DFT results

[HSE06] Cs6OCl4 (space group #167), +2% biaxial strain in the (0001) plane: calculated VBM–CBM gap = 3.01 eV
[PBE] MgZn3O4 (space group Amm2), -1% uniaxial strain along [010]: a-axis lattice constant = 3.308 Å, lattice parameter b = 7.849 Å, lattice constant c = 7.916 Å, mass density = 4.596 g/cc, mean NN distance = 1.969 Å, shortest bond length from Zn to its first coordination sphere = 1.967 Å
[PBEsol] SrZrPt2Bi2 (space group R3m), +1.5% biaxial strain in the (0001) plane: atomic volume = 25.5 A^3/atom
[RPBE] B2 iron monoaluminide, -2% uniaxial strain along [001]: magnetic moment = 0.37 μB/atom
[PBEsol] PtNi3GeSi3 (space group #6), at 9 GPa: electronic DOS in a window of about ±0.2 eV centered on the Fermi energy = 0.282 states/eV per atom
[r2SCAN+rVV10] Ta5Nb (space group P2/m), +1.5% biaxial strain in the (001) plane: electronic DOS in a window of about ±0.2 eV centered on the Fermi energy = 1.264 states/eV per atom
[r2SCAN] ordered Mg0.5Zn0.5WO4 (space group #3), +3% biaxial strain in the (001) plane, other dimensions held: harmonic mean of the directional hole effective masses = 2.634 m0
[MACE-MPA-0+D3(BJ) (machine-learned potential)] LuAlO3 (lutetium orthoaluminate) (space group #8): formation enthalpy = -3.43 eV per atom
[LDA] In2GaPSb2 (space group #44): lowest Γ-point phonon frequency excluding acoustic modes (imaginary reported as negative) = 37.74 cm-1
[LDA] wurtzite gallium(III) antimonide (space group #186) (remark: without LO-TO splitting): highest optical phonon frequency at Γ = 229 cm-1; vs measured: GaSb (zinc blende, F-43m): highest zone-centre phonon = 225.6 cm⁻¹ (Raman scattering)
[PBE] tungsten molybdenum oxide (W2MoO9) (space group #65) (remark: doubtful: it includes the strain energy of another functional's geometry): formation enthalpy = -2.11 eV per atom
[LAK] K-Co-In compound KCo2In9 (space group #191): electronic DOS in a window of about ±0.4 eV centered on the Fermi energy = 0.276 states/eV per atom
[PBE] Fe-Pt-Pd-Ni compound FePtPdNi (space group #47), +1% biaxial strain in the (001) plane: longest Pd bond length in the first coordination shell = 2.725 Å, strain component in the direction normal to (001) = -1.125 %
[WC] Ti3V3GeSi2 (space group #189): electronic DOS in a window of about ±0.2 eV centered on the Fermi energy = 1.073 states/eV per atom, electron spin polarization in an energy window around EF = 37.89 %, maximum spin magnetic moment on a single atom = 0.404 μB
[r2SCAN] InTaS2Se2 (space group #6): calculated VBM–CBM gap = 0.40 eV
[SevenNet-l3i5 (machine-learned potential)] ordered HgSe0.5S0.5 (space group #115), -3.6% biaxial strain in the (100) plane: elastic strain energy = 15.18 meV atom⁻¹, average in-plane stress (tensile positive) = -2.308 GPa
[HSE03] BiSbSTe2, ultrathin sheet (remark: doubtful): conduction band minimum below the vacuum level = 4.75 eV
[PBEsol] niobium vanadium nitride (NbVN2) (space group #25), +2.25% biaxial strain in the (001) plane: electronic DOS in a window of about ±0.2 eV centered on the Fermi energy = 0.126 states/eV per atom, elastic strain energy = 21.84 meV atom⁻¹, average in-plane stress (tensile positive) = 15.70 GPa
[PBE+D3(BJ)] GaBP2 (space group P3m1): lowest Γ-point phonon frequency excluding acoustic modes (imaginary reported as negative) = 110.9 cm-1
[revTPSS] Cr3GaB4 (space group Pmmm), +1.2% biaxial strain in the (001) plane: electronic DOS in a window of about ±0.2 eV centered on the Fermi energy = 0.540 states/eV per atom, elastic strain energy = 4.037 meV atom⁻¹, average in-plane stress (tensile positive) = 6.498 GPa
[PW91] Co-Fe-Ni compound CoFeNi (space group #156): electronic DOS in a window of about ±0.2 eV centered on the Fermi energy = 1.244 states/eV per atom, mean carrier speed at the Fermi energy = 2.449 10⁵ m/s, electron spin polarization in an energy window around EF = -63.21 %, maximum spin magnetic moment on a single atom = 2.425 μB
[PBE] In2NP (space group #156): formation enthalpy = 0.09 eV per atom
[LDA+U] VBr2 (vanadium dibromide) (space group #164) (remark: not the ground state): electron band mass = 1.15 m0
[PBEsol] ordered Sn1.5Ge0.5C (space group #156), -1.2% biaxial strain in the (0001) plane: electronic DOS in a window of about ±0.4 eV centered on the Fermi energy = 0.221 states/eV per atom, average in-plane stress (tensile positive) = -2.099 GPa